Computed values

[CHGNet 0.3.0+D3(BJ) (machine-learned potential)] cubic BaZrO3 (Pm-3m), -0.75% biaxial strain in the (001) plane: average volume per atom = 15.0 A^3/atom [observed: unstrained BaZrO3 (Pm-3m): volume = 14.73 Å³/atom (diffraction)]
[DFT (r2SCAN)] zinc blende germanium carbide (#216): average volume per atom = 12.0 A^3/atom
[DFT-PBE] trigonal GaScNAs (#156): average volume per atom = 18.5 A^3/atom
[SevenNet-l3i5+D3(BJ) (machine-learned potential)] high quartz (silica), biaxially strained by -3.6% in the (11-20) plane: average volume per atom = 13.4 A^3/atom [observed: unstrained SiO2 (P6222): volume = 13.23 Å³/atom (diffraction)]
[DFT (LDA)] hexagonal BP (boron phosphide) (#187): average volume per atom = 15.5 A^3/atom [observed: BP (F-43m): volume = 11.68 Å³/atom (diffraction)]
[vdW-DF-cx] orthorhombic Ba2OCl2 (#72): average volume per atom = 28.3 A^3/atom
[DFT (r2SCAN)] Co2PdNi2 (R-3m), at 5 GPa: average volume per atom = 11.4 A^3/atom
[PBE+U] trigonal K3NaCr2O8 (#164): average volume per atom = 16.7 A^3/atom [observed: volume = 15.97 Å³/atom (diffraction)]
[DFT (r2SCAN)] trigonal ZrGeSi2O8 (#143): average volume per atom = 18.7 A^3/atom
[PET-OMat-S (machine-learned potential)] cubic YAg4In (#216): average volume per atom = 20.6 A^3/atom
[PET-OMAD-S (machine-learned potential)] trigonal Ti3Mo3C4Si2 (#156), biaxially strained by +1.6% in the (0001) plane: average volume per atom = 11.8 A^3/atom
[PBE+U] Na2LiFe6F18 (P321): average volume per atom = 12.2 A^3/atom